First-principles data

Al3PAs2 (I-4m2) was studied in GGA-PBEsol, where its incompressibility equals 77 GPa.
Within SevenNet-l3i5 (machine-learned potential), rhombohedral Zr4C2SO (R-3m) is found to have an incompressibility of 196 GPa.
Within r2SCAN meta-GGA, tetragonal NbAs (niobium arsenide) (I41md) (in the unit cell of NbP) is found to have an incompressibility of 257 GPa. Experimentally, NbAs (tetragonal, I41md) has a bulk modulus of 180 GPa (high-pressure XRD).
tetragonal CsFe2Sb2 (cesium iron antimonide) (I4/mmm) was studied in PET-OMat-S (machine-learned potential) (remark: doubtful: it relaxed to a cell whose proportions differ from the given one's by over 8%), where its incompressibility equals 30 GPa.
orthorhombic intermetallic Nb5Ga6 (Cmmm) was studied in PET-MAD-S 1.6 (machine-learned potential), where its incompressibility equals 147 GPa.
monoclinic Sc4TiAsTe2 (P2/m) was studied in PET-OMat-S (machine-learned potential) (remark: not the ground state), where its incompressibility equals 60 GPa.
Nb7Pb (I4/mmm) was studied in MACE-MPA-0 (machine-learned potential), where its incompressibility equals 175 GPa.
Within GGA-PBEsol, tetragonal intermetallic Y2AuPt3 (P4mm) is found to have an incompressibility of 136 GPa.
Within GGA-PBEsol, cubic intermetallic HfPdNiAl (F-43m) is found to have an incompressibility of 172 GPa.
Within PET-OMat-S (machine-learned potential), orthorhombic intermetallic WRu6Ti5 (Cmmm) (in the unit cell of WRu6Al5) is found to have an incompressibility of 286 GPa.
tetragonal intermetallic TiAg8 (I4/mmm) was studied in GGA-PBEsol, where its incompressibility equals 119 GPa.
Within EAM (force field), hexagonal intermetallic Ni8PdAu3 (P-6m2) is found to have an incompressibility of 137 GPa.
rhombohedral LaCdPTe (R-3m) was studied in r2SCAN meta-GGA, where its incompressibility equals 22 GPa.
orthorhombic AgMnSnSe4 (silver manganese tin selenide) (Imma) was studied in r2SCAN meta-GGA (remark: doubtful), where its incompressibility equals 60 GPa.
Within GGA-PBEsol, rhombohedral CsRb3Gd4Te8 (cesium rubidium gadolinium telluride) (R-3m) is found to have an incompressibility of 29 GPa.
Within MACE-MPA-0 (machine-learned potential), orthorhombic intermetallic Ir4PdNi (Amm2) is found to have an incompressibility of 276 GPa.
Within GGA-PBEsol, cubic KBaSb (potassium barium antimonide) (F-43m) is found to have an incompressibility of 21 GPa.
hexagonal intermetallic HfRhGa (P-62m) was studied in MACE-MPA-0 (machine-learned potential), where its incompressibility equals 156 GPa.
Within GGA-PBEsol, L12 NbIr3 is found to have an incompressibility of 349 GPa.
Within PET-OMat-S (machine-learned potential), orthorhombic intermetallic Ti5TaPt6 (Cmmm) is found to have an incompressibility of 195 GPa.
Within r2SCAN meta-GGA, tetragonal Ga4SbSe3 (I4/mmm) is found to have an incompressibility of 67 GPa.
LaPt4ZnGa2 (R-3m) was studied in PET-OMat-S (machine-learned potential), where its incompressibility equals 125 GPa.
cubic intermetallic WCd6 (Fm-3m) was studied in optB88-vdW, where its incompressibility equals 86 GPa.
monoclinic Li3TaNb2Co3Al3 (Cc) was studied in GGA-PBEsol, where its incompressibility equals 137 GPa.